DFT results

tetragonal KNaS in P4/nmm / PET-OMat-S+D3(BJ) (machine-learned potential) / cell volume per atom 27.2 Å3/atom
trigonal Mo3HfS7Te in P3m1 / r²SCAN+D3(BJ) / cell volume per atom 19.6 Å3/atom
orthorhombic Na2InGaH4 in Amm2, uniaxial [001] strain of +0.8% / DSH / theoretical E_gap 1.88 eV
C15 LaRh2 in Fd-3m / r2SCAN meta-GGA / cell volume per atom 18.7 Å3/atom [experiment: volume 18.63 Å³/atom (diffraction)]